Cd$_5$BeS$_4$Se$_2$ (Pmm2, no. 25) was studied in PBEsol, where its lowest zone-centre optic mode frequency (negative when imaginary) equals 33.91 1/cm. Li$_2$SnSSe$_2$ (Imm2, no. 44) was studied in HSE06, where its theoretical smallest valence-to-conduction band gap at the same k-point equals 1.837 eV. the Hf-Zr-Rh compound Hf$_2$ZrRh (P4/mmm, no. 123) (uniaxial strain ε = +0.8% along [110]) was studied in optB88-vdW, where its mean atomic volume equals 19.8 A^3/atom. Within r²SCAN, the W-Ru-Ni compound WRu$_2$Ni (P4/mmm, no. 123) (uniaxial strain ε = +1% along [001]) is found to have an a-axis lattice constant of 3.806 Å, a cell parameter along the c axis of 3.680 Å, a mass density of 13.85 g/cm^3, an avg. NN distance r$_{NN}$ of 2.647 Å, a shortest Ru–neighbor distance in the first coordination shell of 2.647 Å and a longest Ru bond length in the first coordination shell of 2.691 Å. Within HISS, the Zr-Ru-Cu compound Zr$_4$RuCu (Cmmm, no. 65) ((100) plane strained biaxially by -1%) is found to have a mean atomic volume of 19.0 A^3/atom. Within PET-OMat-S (machine-learned potential), the V-Co-Ni compound V$_2$Co$_3$Ni (Cmmm, no. 65) is found to have a VRH shear modulus G of 92.63 GPa, a modulus of elasticity (Hill average) of 243.5 GPa, a Poisson's ratio from the Hill-averaged bulk and shear moduli of 0.314, a polycrystalline longitudinal sound velocity of 6.405 km/s, a transverse wave speed c$_T$ in a polycrystalline solid of 3.334 km/s and a Debye temperature from elastic constants of 496.4 K. cobalt boride (CoB) (P-6m2, no. 187) (at the lattice parameters of RuB) was studied in HSE06, where its total magnetic moment per atom equals 0.72 Bohr magnetons per atom. Within PBEsol, silver zinc indium sulfide (AgZn$_3$InS$_5$) (P1, no. 1) (at 2 gigapascals) (remark: doubtful) is found to have an average ε$_∞$ of 6.716 and a directionally averaged long-wavelength refractive index of 2.591. When AgZn3InS5 (phase not stated) at ambient pressure is measured, the refractive index is 2.43 (at 639 nm, along c, 298 K). the Y-Ru-Cu compound Y$_2$Ru$_3$Cu (R-3m, no. 166) was studied in MACE-MPA-0 (machine-learned potential), where its mean atomic volume equals 17.8 A^3/atom. the Pt-Cu compound Pt$_2$Cu (P6$_3$/mmc, no. 194) was studied in PET-OMAD-S (machine-learned potential), where its mean atomic volume equals 14.0 A^3/atom. the Sc-Rh-Ni compound Sc$_3$RhNi$_2$ (P4/mmm, no. 123) was studied in vdW-DF2, where its K$_0$ equals 106 GPa. half-Heusler MgPtSb was studied in PBEsol, where its mean atomic volume equals 20.6 A^3/atom. CsCoSe2 (C2/m) was studied in HSE06, where its theoretical electronic band gap equals 1.61 eV. Within TASK, Li4BaP2 (R-3m) is found to have an electron effective mass m* of 0.47 m0. Within HSE06, thallium aluminum molybdenum oxide (TlAlMo$_2$O$_8$) (P-3m1, no. 164) (at the lattice parameters of CsAlMo$_2$O$_8$) is found to have a theoretical electronic band gap of 5.52 eV. CsCuC2 (P4/mmm) was studied in rev-vdW-DF2 (remark: doubtful), where its harmonic mean of the directional hole effective masses equals 0.965 m0. GaPSe$_4$ (P-42c, no. 112) (at 0.5 gigapascals) was studied in PBEsol+D3(BJ) (remark: doubtful: it relaxed to a cell whose proportions differ from the given one's by over 8%), where its mean atomic volume equals 24.5 A^3/atom. Within BEEF-vdW, La$_3$P$_2$Se (C2/m, no. 12) is found to have a density of states N(E) averaged over approximately E$_F$ ± 0.4 eV of 0.365 states/eV per atom. KSnFI$_2$ (P2$_1$/m, no. 11) ((001) plane strained biaxially by +1.5%) was studied in PBEsol+D3, where its theoretical smallest valence-to-conduction band gap at the same k-point equals 2.462 eV. Within PBEsol, barium calcium cadmium telluride (BaCa$_3$CdTe$_5$) (Cm, no. 8) (at the lattice parameters of BaSrCa$_3$Te$_5$) is found to have a lowest zone-centre optic mode frequency (negative when imaginary) of 24.96 1/cm, an average ε$_∞$ of 7.793 and a directionally averaged long-wavelength refractive index of 2.792. calcium thorium sulfide (Ca$_2$ThS$_4$) (Cmmm, no. 65) (uniaxial strain ε = -1.5% along [001]) was studied in HSE06, where its theoretical smallest valence-to-conduction band gap at the same k-point equals 3.598 eV. HfTaNbSi6 (P2) was studied in PBEsol (remark: without LO-TO splitting), where its maximum zone-center phonon frequency (no LO-TO splitting) equals 397 1/cm. Within HSE12, Sr$_2$Fe$_2$OS$_2$F$_2$ (I4/mmm, no. 139) is found to have a mean atomic volume of 16.5 A^3/atom. When it is measured, the volume is 16.32 Å³/atom (293 K, diffraction). Within PET-MAD-S 1.6 (machine-learned potential), copper gold arsenide (Cu$_3$Au$_3$As$_2$) (Fmmm, no. 69) is found to have a frequency of the highest optical mode at Γ in the computed cell of 334.9 1/cm.